Calculated properties

Compound, Symmetry, System, Method, Remark, Result, lab value
Zr2As3Se, P4mm, "neutral Zr vacancy (next to 8 As and 1 Se), 24-atom cell, from the pure elements", SCAN, doubtful: it includes the strain energy of another functional's geometry, formation energy 4.62 eV, -
Bi4Sb2Te9, C2/m, "sheet, 2 layers", PBE+D3(BJ), -, mean distance to the nearest neighbour 3.056 Å; height between the outermost atoms 17.76 Å; mean spacing of the layers 10.15 Å, -
Cs2ClBr, P4/mmm, "neutral Cs vacancy, 32-atom cell, from the pure elements", PET-OMat-S (machine-learned potential), -, formation energy 2.89 eV, -
inverse spinel MgGa2O4, Imma, "neutral O vacancy (next to 3 Ga and 1 Mg), 28-atom cell, from the pure elements", PBEsol, -, formation energy 4.97 eV, -
CaSi, -, "(001) film, about 10 Å thick, with Y for the outermost Ca", PBEsol, -, calculated band gap 0.00 eV, -
maslovite (PtBiTe), -, "(001)-oriented surface, 13.5 Å film", PBEsol, -, work function 4.32 eV, -
Cd2ZnSeTe2, Imm2, -, r2SCAN, -, electron effective mass 0.10 m_e, -
FeSb2, -, "(010) surface slab, about 10 Å thick", PBE, -, magnetic moment 0.49 μB/atom, -
monoclinic KO3Cl(010) surface, -, 8.4 Å film, PBE0@PBE, -, calculated band gap 7.47 eV, bulk KO3Cl (P21/m): band gap 8.0 eV (reflection and photoemission yield spectra)
Ga4Al2P5As, Pmm2, "neutral P vacancy (site 1 of 5), 48-atom cell, from the pure elements", r2SCAN, doubtful: it includes the strain energy of another functional's geometry, formation energy 3.96 eV, -
ilmenite-type ZnSnO3, R-3, "(0001) surface, 4.8 Å film", PBE+D3(BJ), doubtful: it includes the strain energy of another functional's geometry, surface energy 0.66 J/m2, -
V2CN(110) surface, "P4/mmm, No. 123", 8.3 Å film, PBE, -, density of states within about 0.2 eV of the Fermi level 0.810 states/eV per atom, -
Y3InP4, "Pm-3m, No. 221", -, PBEsol, -, volume 21.9 Å³/atom, -
ordered AlP0.5Sb0.5(11-20) surface, "P3m1, No. 156", 8.2 Å film, PBEsol, -, ionization potential 5.16 eV, -
BeCd4Se2Te3, Cm, "(010) surface, 8.7 Å film", LDA, -, electron affinity 4.26 eV, -
ordered Mg0.75Zn0.25F2, "Cmmm, No. 65", "neutral point defect V_F (site 3 of 3), 24-atom cell", PBEsol, -, net spin moment of the cell 0.969 μB; largest spin moment on one atom 0.035 μB, -
Pt2NCl, "P-4m2, No. 115", "point defect S_Cl, 1 in 8", PBE, -, calculated gap between filled and empty levels 0.000 eV, -
CsCl-type RuSi(110) surface, -, 16.6 Å film, PBE, -, mean distance to the nearest neighbour 2.498 Å; distance between the film's outermost nuclei 14.62 Å; shortest distance between two atoms 2.434 Å, -
ordered Si0.5Ge0.5, "P63mc, No. 186", -, SevenNet-0 (machine-learned potential), -, volume 22.0 Å³/atom, -
ordered PtSe0.25S1.75, "P3m1, No. 156", "freestanding sheet, 2 layers", LDA, doubtful, electron affinity 5.20 eV, -
petříčekite (CuSe2), -, -, r2SCAN, -, density of states within about 0.4 eV of the Fermi level 0.459 states/eV per atom, -
CrGaO3, R3c, "neutral Cr vacancy, 40-atom cell, from the pure elements", r2SCAN, -, formation energy 7.23 eV, -
HfTi2WSi8, "Pm, No. 6", "neutral point defect V_Si (site 3 of 8), 24-atom cell, from the pure elements", PBEsol, doubtful: it includes the strain energy of another functional's geometry, formation energy 0.36 eV, -
rock salt BaO, "Fm-3m, No. 225", "neutral point defect V_Ba, 32-atom cell", r2SCAN, -, mean outward shift of the defect site's first shell of neighbours 0.265 Å; largest shift of a host atom 0.265 Å, -